Formula	Space group	Method	Result	experiment
CuV2S4	Fd-3m	r²SCAN	energy of formation -1.01 eV per atom	-
benitoite (BaTiSi3O9)	-	vdW-DF2	isotropic shear modulus 55.7 GPa; isotropic Young's modulus 142 GPa; isotropic Poisson's ratio 0.279; elastic constant C11 177 GPa; elastic constant C12 62.0 GPa; elastic constant C13 73.5 GPa	-
scacchite (MnCl2)	R-3m	r²SCAN	energy of formation -1.61 eV per atom	formation enthalpy -482 kJ/mol (298 K)
cobalt titanate	R-3	MS2	energy of formation -2.35 eV per atom	formation enthalpy -1207.5 kJ/mol (trigonal, 298 K)
La3Ni	Pnma	BEEF-vdW	volume 30.8 Å³ per atom	-
hexagonal titanium diboride	-	B3LYP	lattice constant a 3.021 Å; lattice constant c 3.255 Å	a = 3.03 Å (hexagonal)
L12 NbRh3	-	optB88-vdW	elastic constant C33 401 GPa; elastic constant C44 176 GPa; elastic constant C66 176 GPa	-
Hf3Si2	P4/mbm	r2SCAN+D4	volume 17.8 Å³ per atom	-
cyanospinel potassium tetracyanozincate	-	PBE	energy of formation -0.14 eV per atom	formation enthalpy -100 kJ/mol (298 K)
KNbO3	Pm-3m	r2SCANh	volume 12.6 Å³ per atom	KNbO3 (P4mm): volume 12.98 Å³/atom (diffraction)
Al2SiO4(OH)2	Pnma	vdW-DF2	elastic constant C33 262 GPa; elastic constant C44 97.4 GPa; elastic constant C66 89.0 GPa	-
CaZnOS	P63mc	vdW-DF3-opt2	calculated least direct gap 2.73 eV	band gap 4.27 eV (powder, diffuse reflectance)